Calculated properties

Calculations on cubic Ag₂O(111) surface (8.1 Å thick film) with r2SCAN meta-GGA yield an electron affinity of 4.44 eV.

Calculations on the (100) surface of RbLiS (space group P4/nmm) (8.7 Å film) with HSE06@PBE yield an electron affinity of 1.34 eV.

Calculations on a freestanding sheet of NiPS₃ (space group No. 12) (N = 2 layers) with r2SCAN meta-GGA (remark: not the ground state) yield an electron affinity of 4.89 eV.

With DFT-LDA, we obtain for the (100) surface plane of RbGaF₄ (rubidium gallium fluoride) (space group No. 119) (14.8 Å thick film) an electron affinity of 4.19 eV.

With RPBE, we obtain for the (11-20) surface of In2AsSb (space group P3m1) (8.9 Å film) an electron affinity of 3.77 eV.

Calculations on a freestanding sheet of GaTeCl (space group No. 58) (1L nanosheet) with PBE+D3 yield an electron affinity of 4.17 eV.

Calculations on the (101̄0) surface plane of Sc₂GaN₃ (scandium gallium nitride) (space group No. 164) (8.2 Å thick film) with DFT-LDA yield an electron affinity of 3.84 eV.

Calculations on a (001) film of Al2Si2O7 (about 9 Å thick (on the ordered crystal's own axes)) with DFT (PBEsol) yield an electron affinity of 2.21 eV.

With vdW-DF-C09, we obtain for a sheet of WV2MoO10 (space group P-4) (1 layer) an electron affinity of 5.36 eV.

Calculations on the (100) surface of orthorhombic MgSiN2 (space group Pna21) (5.3 Å film) with PBE+D3 yield an electron affinity of 2.49 eV.

Calculations on Hg₂SSe(112̄0) surface (space group No. 156) (4.3 Å thick film) with DFT (PBEsol) yield an electron affinity of 4.08 eV.

With HSE06 hybrid DFT, we obtain for the (001) surface of BaCeO3 (space group Pnma) (12.4 Å film) an electron affinity of 2.04 eV.

With r2SCAN meta-GGA, we obtain for a (100) film of HfO2 (about 9 Å thick) an electron affinity of 1.45 eV.

Calculations on a sheet of GeC with DFT-LDA yield an electron affinity of 3.04 eV.

Calculations on the (110) surface of zinc-blende GaP (space group F-43m) (9.7 Å film) with DFT-LDA yield an electron affinity of 4.59 eV. In the lab, it shows an electron affinity of 3.45 eV (single crystal, (110) face, cleaved surface, approximate preliminary value, photoemission).

With PBE0@PBE, we obtain for the (110) surface plane of NaCl (sodium chloride) (14.1 Å thick film) an electron affinity of 1.34 eV. Experiment gives NaCl (Fm-3m) an electron affinity of 0.8 eV (published photoelectric threshold minus luminescence-excitation gap).